Simulation summary

Compound  Symmetry  Case  measured  Functional  Remark  Result
NiBiTe  P3m1  (11-20) surface, 8.0 Å film  -  r²SCAN+rVV10  doubtful  N(E) within ~0.2 eV of E$_{F}$ 0.377 states/eV per atom
H$_{6}$LiNaSi  P312  -  -  vdW-DF-cx  -  calculated maximum bandgap in the neighbourhood of the Fermi energy 2.418 eV; calculated E$_{LUMO}$ − E$_{HOMO}$ 2.418 eV
Rh3Pt  P63/mmc  (0001) surface, 4.4 Å film  -  PET-OMat-S (machine-learned potential)  -  surface energy γ 1.78 J/m²
Al$_{6}$BP$_{7}$  R3m  Se dopant on a P site (site 4 of 7), 1 in 21  -  DD-RSH-CAM  doubtful  total magnetic moment per cell 1 Bohr magnetons
Rh6CuAg7  Amm2  -  -  r2SCAN  -  average distance from Ag to its 12 nearest neighbors 2.832 angstrom
Mo$_{2}$Sb$_{3}$  C2/m  -  -  r2SCAN  -  unit-cell parameter a 14.53 angstrom; lattice parameter b 3.414 angstrom; c 10.45 angstrom
HfAsO4F  C2/m  neutral As interstitial, 28-atom cell  -  r²SCAN+D3(BJ)  -  total magnetic moment per cell 1 Bohr magnetons; largest atomic spin magnetic moment 0.198 Bohr magnetons
La$_{4}$O$_{12}$Ti$_{3}$  R$\bar{3}$  Sc dopant on a Ti site (site 2 of 2), 1 in 6  La4O12Ti3 (R-3): optical gap = 3.9 eV (at an unstated temperature, from a diffuse-reflectance Tauc plot, on a powder)  DD-r²SCANH  -  calculated maximum bandgap in the neighbourhood of the Fermi energy 4.267 eV; calculated E$_{LUMO}$ − E$_{HOMO}$ 0.000 eV; total magnetic moment per cell 1 Bohr magnetons; largest atomic spin magnetic moment 0.300 Bohr magnetons
In$_{6}$PtRh$_{7}$Sc$_{2}$  Pm  -  -  PBEsol  doubtful: the cells may differ in a second way, such as a distortion that only some of them made, so their differences needn't come from the stated change  N(E) within ~0.4 eV of E$_{F}$ 0.344 states/eV per atom
In$_{3}$S$_{4}$  I4$_{1}$/amd  Zn dopant on an In site (6-fold site), 1 in 12  -  HISS  -  N(E) within ~0.4 eV of E$_{F}$ 0.248 states/eV per atom
Na2HOBr  P21/m  (010) surface, 5.6 Å film  -  r2SCAN  -  calculated bandgap 3.62 eV
Al$_{2}$As$_{5}$Ga$_{3}$(100)  I$\bar{4}$m2  6.0 Å film  Al0.40Ga0.60As (alloy, F-43m): band gap = 1.92 eV (film, 296 K, band-edge photoluminescence peak energy, composition by AES)  r2SCAN  -  calculated minimum direct band gap 0.959 eV
Ag$_{2}$Mg$_{4}$Sr(001)  P4$_{2}$/mnm  6.8 Å film  -  r2SCAN  doubtful  N(E) within ~0.2 eV of E$_{F}$ 0.480 states/eV per atom
C$_{2}$N$_{2}$NbZr$_{3}$(11$\bar{2}$0)  R$\bar{3}$m  8.1 Å film  -  vdW-DF  doubtful: it includes the strain energy of another functional's geometry  surface energy γ 2.91 J/m²
C$_{4}$MoTi$_{3}$(11$\bar{2}$0)  R$\bar{3}$m  4.6 Å film  -  r²SCAN+rVV10  -  calculated bandgap 0.00 eV
AlCoCu$_{3}$  I4mm  -  -  HISS  -  net magnetic moment μ 0.43 μB per atom
S$_{4}$SnV  P2/c  neutral S vacancy defect (next to 2 Sn and 1 V), 24-atom cell, from the pure elements  -  HSE06+D3(BJ)  doubtful: it includes the strain energy of another functional's geometry  formation energy E$_{f}$ 0.02 eV
Na2MgAlF7  Imma  neutral F vacancy (next to 1 Al and 1 Mg), 44-atom cell  -  optPBE-vdW  -  total magnetic moment per cell 1.001 Bohr magnetons; largest atomic spin magnetic moment 0.089 Bohr magnetons
Al$_{2}$AuZr(001)  Cmcm  13.4 Å film  -  r2SCAN  -  work function Φ 4.29 eV
GePtU(100)  Imm2  8.7 Å film  -  r2SCAN  -  N(E) within ~0.2 eV of E$_{F}$ 1.065 states/eV per atom; spin polarization near E$_{F}$ 62.82 %; largest atomic spin magnetic moment 2.616 Bohr magnetons
AsGe$_{2}$Mg$_{2}$Sb$_{3}$  C2  -  -  mBEEF  doubtful: it includes the strain energy of another functional's geometry  E$_{form}$ -0.17 eV atom⁻¹
Al$_{4}$Cu$_{3}$La$_{2}$Pd  P$\bar{4}$m2  neutral La antisite on the Pd site, 40-atom cell  -  r2SCAN  -  N(E) within ~0.4 eV of E$_{F}$ 0.555 states/eV per atom
Li6Ac2As3P  Cm  -  -  PET-OMat-S (machine-learned potential)  -  E$_{form}$ -0.99 eV atom⁻¹
C$_{9}$Ru$_{2}$Ta$_{16}$  R3m  far pair  -  PBEsol  -  N(E) within ~0.4 eV of E$_{F}$ 0.407 states/eV per atom; energy change ΔE on forming the pair from isolated defects 0.076 eV